{"compound": "RuVCoGa", "space_group": "F-43m", "observed": "RuVCoGa (alloy, Pm-3m): saturation moment per atom 0.21 μB (5 K, VSM magnetisation isotherm up to 40 kOe)", "method": "r2SCAN-L", "net magnetization [μ_B/atom]": 0.25}